{"formula": "Rh₄Mg₃B₂", "sg": "P2/m", "xc": "DFT (r2SCAN)", "volume [Å³/atom]": 13.0}
{"formula": "Zr2CS MAX phase", "sg": "P63/mmc", "xc": "DFT (PBEsol)", "volume [Å³/atom]": 15.0, "measured": "volume = 15.12 Å³/atom (diffraction)"}
{"formula": "Ba", "sg": "Im3̄m", "xc": "r2SCAN+rVV10", "volume [Å³/atom]": 62.7, "measured": "volume = 62.50 Å³/atom (5 K, diffraction)"}
{"formula": "Li₂TeO₄", "sg": "P4₁22", "xc": "DFT (r2SCAN)", "volume [Å³/atom]": 10.8, "measured": "volume = 10.82 Å³/atom (diffraction)"}